NaTh3 (Pm-3m) / PET-MAD-S 1.6 (machine-learned potential) / volume 31.2 Å3/atom
Nb$_2$CN (R$\bar{3}$m, #166) / MACE-MPA-0 (machine-learned potential) / volume 11.2 Å3/atom
PbHg$_2$Sn$_2$S$_5$ (I4/mmm, #139) / PET-OMat-S (machine-learned potential) (remark: doubtful: the cell's symmetry or starting geometry may have kept it from a lower structure) / volume 24.1 Å3/atom
Pb$_2$Cd$_2$SeS$_3$ (I4/mmm, #139) / MACE-MPA-0 (machine-learned potential) / volume 24.8 Å3/atom
B$_3$N$_2$P (Imm2, #44) / PET-OMat-S+D3(BJ) (machine-learned potential) / volume 7.6 Å3/atom
MnCoS$_2$ (P$\bar{3}$m1, #164) / GGA-PBEsol / volume 12.4 Å3/atom
Sn$_3$SiGeC$_3$ (P3m1, #156) / DFT-LDA / volume 16.6 Å3/atom
Rb$_2$Au$_2$I$_5$Cl (Cm, #8) / r²SCAN / volume 39.8 Å3/atom
TiV$_3$O$_8$ (C2/m, #12) / CHGNet 0.3.0 (machine-learned potential) / volume 10.4 Å3/atom
O3-NaScO2 (R-3m) / PET-OMat-S (machine-learned potential) / volume 12.0 Å3/atom [experimental value: volume 11.77 Å³/atom (diffraction)]
CdSnS$_2$ (P4/mmm, #123) / GGA-PBEsol / volume 21.4 Å3/atom
Cd8Zn4Se5S3Te4 (P1) / PET-MAD-S 1.6 (machine-learned potential) / volume 27.8 Å3/atom